First-principles data

monoclinic GeSi5N8 (space group Pm, No. 6) by r2SCAN → calculated minimum direct band gap 4.839 eV
CsKNiF6 (space group F-43m), on the lattice of CsRbNiF6 by PBEsol → calculated minimum direct band gap 1.843 eV
tetragonal CsGeBrI2 (space group P4/mmm, No. 123) by vdW-DF-cx → calculated minimum direct band gap 0.362 eV
monoclinic AlScN2 (space group C2/m, No. 12) by PBEsol → calculated minimum direct band gap 2.379 eV
orthorhombic AlGaO3 (space group Pmn21, No. 31), (001) biaxial strain, ε = -1% by PBE → calculated minimum direct band gap 2.314 eV [experimental value: AlGaO3 (alloy, R-3c): band gap = 6.45 eV (film, XPS energy-loss onset)]
orthorhombic TiSiO4 (space group Cmmm, No. 65), biaxially strained by +1.6% in the (010) plane, cell otherwise fixed by HSE06 → calculated minimum direct band gap 2.595 eV
AlTaO4 (space group P-4m2), at 4.5 GPa by PBE → calculated minimum direct band gap 3.133 eV
cubic ZrBaO3, relaxed from orthorhombic Amm2 by GW (G0W0 from PBE) → calculated minimum direct band gap 4.852 eV [experimental value: smallest direct gap = 4.86 eV (cubic perovskite, UV-visible transmittance)]
orthorhombic ZrSrO3 (space group Pnma, No. 62), +1.5% [010] uniaxial strain by HSEsol → calculated minimum direct band gap 5.315 eV
monoclinic CdNaBO3 (space group C2/c, No. 15) by r2SCAN → calculated minimum direct band gap 2.703 eV
monoclinic NaKH2O2 (space group Pm, No. 6), lattice parameters set to RbNaH2O2 values by HSE06@PBE → calculated minimum direct band gap 4.368 eV
rhombohedral ZnGaAlO4 (space group R3m, No. 160) by PBEsol+D3(BJ) → calculated minimum direct band gap 1.986 eV
CdZnS2 (space group P3m1) by HSE06 → calculated minimum direct band gap 2.439 eV
trigonal B3AlN2P2 (space group P3m1, No. 156) by PBEsol → calculated minimum direct band gap 0.683 eV
rhombohedral MgSn7O8 (space group R3m, No. 160) by vdW-DF-C09 → calculated minimum direct band gap 1.102 eV
CaAl2Si2-type BaCd2As2 (space group P-3m1) by revTPSS → calculated minimum direct band gap 0.329 eV [experimental value: band gap = 0.4 eV (CaAl2Si2-type trigonal, ceramic, four-probe electrical resistivity versus temperature)]
orthorhombic ZnSiN2, (010) biaxial strain, ε = +2% by PBE → calculated minimum direct band gap 3.201 eV
trigonal NaKSeO4 (space group P-3m1, No. 164) by HSE06@PBE → calculated minimum direct band gap 5.637 eV
trigonal Se (space group P3121, No. 152), (0001) biaxial strain, ε = -3% by PBE+D3(BJ) → calculated minimum direct band gap 0.207 eV [experimental value: unstrained Se (P3221): smallest direct gap = 1.95 eV (at an unstated temperature)]
β-Zn2P2O7 by HSE03 → calculated minimum direct band gap 5.842 eV
monoclinic Ga4PAs3 (space group Cm, No. 8) by PBEsol → calculated minimum direct band gap 0.699 eV [experimental value: Ga4PAs3 (alloy, F-43m): band gap = 1.72 eV (film, photoluminescence)]
monoclinic LuYSc2O6 (space group Pm, No. 6) by PBE0 → calculated minimum direct band gap 5.714 eV
hexagonal WS2 (space group P63/mmc, No. 194), (0001) biaxial strain, ε = -2% by LDA → calculated minimum direct band gap 2.200 eV [experimental value: unstrained WS2 (P63/mmc): smallest direct gap = 1.97 eV (spectroscopic ellipsometry)]
tetragonal TiPbO3, (110) biaxial strain, ε = +2% by PBE0 → calculated minimum direct band gap 4.632 eV
hexagonal CdS (space group P63mc, No. 186), lattice parameters set to CdSe values by PBE0@PBE → calculated minimum direct band gap 2.496 eV [experimental value: unstrained CdS (P63mc): band gap = 2.4 eV (295 K)]
Mg6SnZnSe8 (space group C2/m), -1% biaxial strain in the (001) plane by HSE06@PBE → calculated minimum direct band gap 2.179 eV
monoclinic AlGaIn2N4 (space group Pm, No. 6) by PBE0@PBE → calculated minimum direct band gap 2.506 eV
rock-salt BaSe (space group Fm-3m, No. 225), (001) biaxial strain, ε = +1.6% by PW91 → calculated minimum direct band gap 2.250 eV [experimental value: unstrained BaSe (NaCl structure, Fm-3m): smallest direct gap = 3.66 eV (2 K, at X)]
rhombohedral PbSiCTe (space group R3m, No. 160) by r2SCAN+rVV10 → calculated minimum direct band gap 0.702 eV
Hf3S4Se2, two-dimensional crystal, under an in-plane biaxial strain of -1.5% by PBE → calculated minimum direct band gap 0.905 eV
monoclinic Li2CS3 (space group C2/m, No. 12) by PBE → calculated minimum direct band gap 0.799 eV
Li4Mg2SiSn (space group Cmm2) by r2SCAN (remark: doubtful: the gap is so narrow that the bands may be crossed or inverted) → calculated minimum direct band gap 0.198 eV